In the lab, SrRuO3 (GdFeO3-type orthorhombic perovskite, Pnma) shows a saturation moment per atom of 0.32 μB (approximate). RPBE gives tetragonal perovskite SRO (I4/mcm) a net magnetization of 0.37 μB/atom.
PBE+D3(BJ) predicts that GeMoN2F4 (Amm2) has a computed band-gap energy of 2.62 eV.
In the lab, unstrained BAs (zinc blende, F-43m) shows a highest zone-centre phonon of 697.7 cm⁻¹ (single crystal, Raman spectroscopy). GFN1-xTB (tight binding) gives boron arsenide (P6₃/mmc) (+1% biaxial strain in (0001), no Poisson relaxation) (remark: without LO-TO splitting) a highest-frequency Γ mode without LO–TO splitting of 803 1/cm.
WC gives ZnMgTe₂ (P3m1) (biaxial ε∥ = +2%, (0001) plane) a computed direct gap Eg,dir of 0.930 eV.
GGA-PBE predicts that HInO2 (Pmn21) (-1.2% biaxial strain in the (001) plane) has a total energy per atom referenced to zero strain of 2.203 meV atom⁻¹ and an avg. in-plane stress (+ = tension) of -2.625 GPa.
DFT-LDA gives LiPbAlBi2 (Pmmm) a cell volume per atom of 29.9 Å3/atom.
GGA-PBE predicts that MoWN₃F₃ (Cm) has a computed band-gap energy of 0.00 eV.
BLYP gives Al₄SbAs₃ (P4̄3m) a hole eff. mass (directional harmonic avg.) of 0.170 mₑ.